Simulation summary

Compound, Symmetry, System, experiment, Theory, Remark, Calculated minimum vertical band gap [eV]
monoclinic MgCd₄Zn₃O₈, "Pm, No. 6", +2.4% uniaxial strain along [001], -, LDA, -, 0.189
Th3P4-type hafnium(IV) nitride, -, +2% biaxial strain in the (111) plane, "unstrained Hf3N4 (I-43d): band gap = 1.8 eV (at an unstated temperature, by x-ray absorption and emission)", GGA-PBE, -, 1.026
rhombohedral bismuth(III) telluride, "R3̄m, No. 166", "+2% biaxial strain in the (0001) plane, other dimensions held", unstrained Bi2Te3 (R-3m): smallest direct gap = 0.18 eV, LDA, doubtful: the gap is so narrow that the bands may be crossed or inverted, 0.139
BaPbPBr, Pmm2, -, -, HSE06, -, 1.636
InGaAl2O6, R3, -, -, HSE06@PBE, -, 5.077
2H-tungsten diselenide, -, -1.2% biaxial strain in the (0001) plane, "unstrained WSe2 (P63/mmc): smallest direct gap = 1.62 eV (300 K, piezoreflectance)", PBE0@PBE, -, 3.029
CdSiO3, C2/m, on the lattice of HgSiO3, "unstrained CdSiO3 (P21/c): band gap = 5.1 eV (powder, 10 K, synchrotron UV-VUV luminescence excitation edge)", HSE06@PBE, -, 3.528
tetragonal Ba₃ZrTi₂O₉, "P4/mmm, No. 123", -3.6% biaxial strain in the (001) plane, -, WC, -, 1.968
α-beryllium chloride, "Ibam, No. 72", -, -, PBE0@PBE, -, 8.863
rhombohedral GaAlPSb, "R3m, No. 160", "+2% biaxial strain in the (0001) plane, other dimensions held", -, B3LYP, -, 1.218
AlB5N6, Amm2, at 1.5 GPa, -, LAK, -, 3.511
rhombohedral sodium metaphosphate, "R3m, No. 160", -, -, GW (G0W0 from PBEsol), -, 6.174